{"compound": "Mg3GeO5", "space_group": "R-3m", "method": "r2SCAN", "calculated band-gap energy [eV]": 4.08}
{"compound": "ordered Cd0.5Zn0.5Se", "space_group": "I-42d", "method": "HSE06", "calculated band-gap energy [eV]": 1.86, "experimental value": "Cd0.5Zn0.5Se (alloy, F-43m): band gap 2.1 eV (experimental value quoted from Adachi's 2009 compilation)"}
{"compound": "LiMgVO4", "space_group": "Cmcm", "method": "r2SCAN", "calculated band-gap energy [eV]": 3.80, "experimental value": "band gap 3.43 eV (powder, UV-Vis diffuse reflectance)"}
{"compound": "NbMoSn2", "space_group": "Pmm2", "method": "r2SCAN", "calculated band-gap energy [eV]": 0.00}
{"compound": "Mg3B2I12", "space_group": "P-3", "method": "HSE06", "calculated band-gap energy [eV]": 3.67}
{"compound": "Ga2CrO5", "space_group": "C2/m", "method": "r²SCAN+U+rVV10", "calculated band-gap energy [eV]": 0.00}
{"compound": "Na2Se2O7", "space_group": "P-1", "method": "HSE06", "calculated band-gap energy [eV]": 5.19}
{"compound": "Zr2Fe12P7", "space_group": "P-6", "method": "r2SCAN", "calculated band-gap energy [eV]": 0.00}
{"compound": "Bi2GaSnTe6", "space_group": "P-3m1", "method": "r²SCAN+rVV10", "calculated band-gap energy [eV]": 0.00}
{"compound": "C21N", "space_group": "P-1", "method": "HSE06", "calculated band-gap energy [eV]": 0.23}
{"compound": "MgGeO3", "space_group": "P63/mmc", "method": "DD-RSH-CAM with spin-orbit coupling", "calculated band-gap energy [eV]": 5.32, "experimental value": "MgGeO3 (Pbca): optical gap 5.68 eV (polycrystal, 295 K, diffuse reflectance)"}
{"compound": "AlV2O4", "space_group": "Cm", "method": "r²SCAN+U", "calculated band-gap energy [eV]": 0.35}
{"compound": "Ba3Sn2As4", "space_group": "P2/m", "method": "r2SCAN", "calculated band-gap energy [eV]": 0.00}
{"compound": "Cr2Ge", "space_group": "I4/mmm", "method": "r2SCAN", "calculated band-gap energy [eV]": 0.00}
{"compound": "AgHg6InSi4O4F24", "space_group": "P1", "method": "HSE06", "calculated band-gap energy [eV]": 1.73}
{"compound": "Cu2TiS3", "space_group": "Cc", "system": "no spin", "method": "r²SCAN+rVV10", "calculated band-gap energy [eV]": 0.65}
{"compound": "nickel(III) oxide (Ni2O3)", "space_group": "R-3c", "method": "r²SCAN+U", "calculated band-gap energy [eV]": 0.00}
{"compound": "Ba2ZnZrS5", "space_group": "P-1", "method": "r2SCAN", "calculated band-gap energy [eV]": 1.27}
{"compound": "YRhSb", "space_group": "P-62m", "method": "r2SCAN", "calculated band-gap energy [eV]": 0.00}
{"compound": "BaV2F12", "space_group": "Fd-3", "method": "HSE06", "calculated band-gap energy [eV]": 5.31}
{"compound": "YAgOTe", "space_group": "P4/nmm", "method": "HSE06", "calculated band-gap energy [eV]": 2.10}
{"compound": "BaB3C2N", "space_group": "C2", "method": "HSE06", "calculated band-gap energy [eV]": 0.69}
{"compound": "HfMoMn4Al2", "space_group": "P4/mmm", "method": "r2SCAN", "calculated band-gap energy [eV]": 0.00}
{"compound": "HfZnSi2", "space_group": "P4/nmm", "method": "r2SCAN", "calculated band-gap energy [eV]": 0.00}
{"compound": "Ta2CoB2", "space_group": "P4/mbm", "method": "PBEsol", "calculated band-gap energy [eV]": 0.00}
{"compound": "Ba7Gd6NiTe12", "space_group": "R-3", "method": "HSE06", "calculated band-gap energy [eV]": 0.45}
{"compound": "RhTi4N3", "space_group": "P63/mmc", "method": "r2SCAN", "calculated band-gap energy [eV]": 0.00}
{"compound": "Co3Mn4SiO13(OH)3", "space_group": "P1", "method": "HSE06", "calculated band-gap energy [eV]": 2.54}
{"compound": "CoScZrO5", "space_group": "P-1", "method": "r²SCAN+U", "calculated band-gap energy [eV]": 2.10}
{"compound": "Ba2LaTaO6", "space_group": "P21/c", "method": "r2SCAN", "calculated band-gap energy [eV]": 4.13}
{"compound": "SnSi6", "space_group": "P21/m", "method": "r2SCAN", "calculated band-gap energy [eV]": 0.00}
{"compound": "Nb2OTe2", "space_group": "I4/mmm", "method": "r²SCAN+rVV10", "calculated band-gap energy [eV]": 0.00}